Simulation summary

With PBE, we obtain for CsCdClI2 (Pmmm) a V/N of 39.1 A^3/atom.

Calculations on Mo2Ir2NiSi4 (P3m1) with MACE-MPA-0 (machine-learned potential) yield an elastic constant C11 of 189.6 GPa, an elastic constant C12 of 133.7 GPa, an elastic constant C13 of 142.0 GPa, an elastic constant C33 of 193.0 GPa and an elastic constant C44 of -2.68 GPa.

With PBE, we obtain for BaPbHf2O6 (Pmm2) (remark: doubtful: it includes the strain energy of another functional's geometry) an E_form of -2.91 eV atom⁻¹.

With PBEsol, we obtain for BaCaZr2O6 (Amm2) an effective mass of electrons of 0.78 m₀.

With PW91, we obtain for CoNi4Si10 (Immm) (+2% [001] uniaxial strain) a near-Fermi-level density of states (DOS, window half-width ≈ 0.4 eV) of 0.245 states/eV per atom, a total energy per atom referenced to zero strain of 2.571 meV per atom and a uniaxial tensile stress (negative in compression) of 3.135 GPa.

With MACE-MPA-0 (machine-learned potential), we obtain for SrPbRu2O6 (Amm2) (+0.8% biaxial strain in the (001) plane) a total energy per atom referenced to zero strain of 1.062 meV per atom and an average in-plane normal stress (+ tensile, − compressive) of 1.667 GPa.

Calculations on aluminum oxide (Pna21) with r2SCAN (remark: doubtful) yield a harmonic mean of the directional hole effective masses of 5.091 m₀.

Calculations on Ba2AlTaSe6 (P4/mmm) with PW91 yield a near-Fermi-level density of states (DOS, window half-width ≈ 0.2 eV) of 0.221 states/eV per atom.

Calculations on a sheet of WS2 with PBE0@PBE yield a theoretical electronic band gap of 2.97 eV.

Calculations on MgCdSSe (P3m1) (-1.6% biaxial strain in the (10-10) plane) with SevenNet-l3i5 (machine-learned potential) yield a V/N of 26.1 A^3/atom.

Calculations on TaNbRu2 (P4mm) (+4.5% isotropic strain within the (110) plane) with PBEsol yield a near-Fermi-level density of states (DOS, window half-width ≈ 0.4 eV) of 0.886 states/eV per atom, a total energy per atom referenced to zero strain of 53.15 meV per atom and an average in-plane normal stress (+ tensile, − compressive) of 10.47 GPa.

With WC, we obtain for full-Heusler Co2FeAl (+0.5% [001] uniaxial strain) an avg. Fermi velocity vF of 6.182 10⁵ m/s and a highest spin moment of any atom of 2.759 μB. In experiments on CoFe0.5Al0.5 (Pm-3m), the ordered moment is 2.68 μB (film, 10 nm, for Fe, 300 K, XMCD sum rules).

With PET-OMAD-S+D3(BJ) (machine-learned potential), we obtain for tetragonal silicon disulfide an energy relative to the Ibam phase of -16.01 meV per atom.

With PET-OMAD-S (machine-learned potential), we obtain for tiemannite (mercuric selenide) an E_form of -0.20 eV atom⁻¹. Experimentally, it has a formation enthalpy of -0.30789 eV/atom (sphalerite, 298 K).

Calculations on RhCo2 (P-3m1) with r2SCAN+rVV10 (remark: doubtful: it includes the strain energy of another functional's geometry) yield an E_form of 0.05 eV atom⁻¹.

Calculations on Ti4VCrC4 (C2/m) (-2.4% isotropic strain within the (001) plane) with LDA yield a longest C–X distance (X = first-shell neighbor) of 2.045 Å and an out-of-plane strain ε⊥ for the (001) orientation of 1.236 %.

Calculations on WNbGe2Si2 (Amm2) with PET-OMAD-S (machine-learned potential) yield an E_form of -0.34 eV atom⁻¹.

With PBE, we obtain for SnSi4C5 (I-4m2) (remark: doubtful) a harmonic mean of the directional hole effective masses of 0.527 m₀.

With LDA, we obtain for WMo2TaTe8 (Pm) (remark: doubtful: it includes the strain energy of another functional's geometry) an E_form of -0.22 eV atom⁻¹.

With PBE, we obtain for Li4AgF5 (R-3m) an E_form of -2.55 eV atom⁻¹.

Calculations on tetragonal rutile stannic oxide (+1.5% [100] uniaxial strain) with SevenNet-l3i5 (machine-learned potential) yield a minimum optical phonon frequency ω_min at the Γ point (imaginary modes negative) of 115.9 cm^-1.

With PBE, we obtain for HfZrO4 (Pc) (-0.5% biaxial strain in the (001) plane) a total energy per atom referenced to zero strain of 0.741 meV per atom and an average in-plane normal stress (+ tensile, − compressive) of -2.110 GPa.

With PBEsol, we obtain for GeSi2C2 (R3m) (+0.8% isotropic strain within the (0001) plane) a V/N of 12.5 A^3/atom.

With r2SCAN, we obtain for V5CN4 (R-3m) a V/N of 8.7 A^3/atom.